Computed values

| Crystal | Symmetry | Case | Functional | Remark | Calculated band-gap energy [eV] | experiment |
|---|---|---|---|---|---|---|
| InGaN2 | P3m1 | - | GW (G0W0@PBE) | - | 0.9 | In0.5Ga0.5N (alloy, wurtzite, P63mc): band gap = 1.75 eV (film, 295 K, optical absorption) |
| Cd2STe | P3m1 | +1.5% biaxial strain in the (0001) plane | HSE06 | - | 0.7 | - |
| CaBe2As2 | P-3m1 | +2% uniaxial strain along [0001], other dimensions held | GW (G0W0@PBEsol) | - | 1.4 | - |
| Li2HfMoO6 | R3 | +1.6% biaxial strain in the (0001) plane, other dimensions held | GGA-PBEsol | - | 3.1 | - |
| rhombohedral double perovskite Ba2BiTaO6 | - | +1.6% biaxial strain in the (10-10) plane | HSE06@PBE | doubtful: the cells may differ in a second way, such as a distortion that only some of them made, so their differences needn't come from the stated change | 3.5 | Ba2BiTaO6 (R-3): band gap = 3.2 eV (film, 40 nm, optical absorption) |
| Ti3BC2 | I4/mmm | at 16 GPa | PW91 | - | 0.0 | - |
| ZrSiC2 | R3m | +0.8% uniaxial strain along [0001] | HSE06@PBE | - | 1.8 | - |
| Bi2TeI | R-3m | -3.6% biaxial strain in the (0001) plane | HSE06+D3(BJ) | - | 0.3 | - |
| NiClI | - | sheet, +1% biaxial strain in its plane | GGA-PBEsol | doubtful: the gap is so narrow that the bands may be crossed or inverted | 0.1 | - |
| SnGeSe4 | - | two-dimensional structure, +2.4% biaxial strain in its plane | GGA-PBEsol | - | 0.3 | - |
| W2Cr | P-3m1 | - | WC+SOC | - | 0.0 | - |
| GeSiO4 | P-421m | - | GW (G0W0@PBE) | - | 5.5 | - |
| high-temperature clinoenstatite (MgSiO3) | C2/c | - | HSE06@PBE | - | 6.7 | MgSiO3 (enstatite, Pbca): band gap = 8.8 eV (300 K, normal-incidence specular reflectance) |
| SnSi2Ge3 | P3m1 | +2.4% uniaxial strain along [1-100] | GGA-PBE | - | 0.0 | - |
| Sr3SeTe2 | P-6m2 | on the lattice of Ca3SeTe2 | HSE06 | - | 2.4 | - |
| MgCd2S3 | P6_3mc | -2% biaxial strain in the (10-10) plane | r²SCAN | - | 2.1 | - |